First-principles data

| Compound | Space group | System | Theory | Remark | Calculated bandgap [eV] | experimental value |
|---|---|---|---|---|---|---|
| TaWSi | Ima2 | (010) surface, 12.0 Å film | vdW-DF-cx | - | 0.00 | - |
| Mg2ZnN2 | #139 | (110) surface plane, slab thickness = 6.6 Å | hybrid DFT (HSE06) | - | 1.87 | - |
| Y4Au5In | #123 | (110) surface plane, slab thickness = 5.0 Å | hybrid DFT (HSE06) | - | 0.00 | - |
| Al2Mo4W | #160 | - | DFT (PBEsol) | - | 0.00 | - |
| Cu4CoSnSiS7 | #1 | - | PBEsol+DMFT | not the ground state | 0.91 | - |
| AgZn2GaS4 | #121 | (100) surface plane, slab thickness = 11.0 Å | hybrid DFT (HSE06) | - | 2.38 | - |
| Ca2MgPAs | #36 | (010) surface plane, slab thickness = 7.9 Å | hybrid DFT (HSE06) | - | 1.62 | - |
| Rb2LaOsO6 | #225 | (110) surface plane, slab thickness = 12.1 Å | SCAN+rVV10 | - | 0.00 | - |
| CuPt-ordered Ga2PAs | R3m | (11-20) surface, 3.9 Å film | GLLB-SC | - | 2.95 | bulk Ga2PAs (alloy, F-43m): band gap 2.0 eV (300 K) |
| Ti2WCo | #65 | - | vdW-DF2 | - | 0.00 | - |
| Hf3Zr6N | #36 | (110) surface plane, slab thickness = 8.3 Å | hybrid DFT (HSE06) | - | 0.00 | - |
| Sc4CoRu3C8 | #121 | - | hybrid DFT (HSE06) | - | 0.00 | - |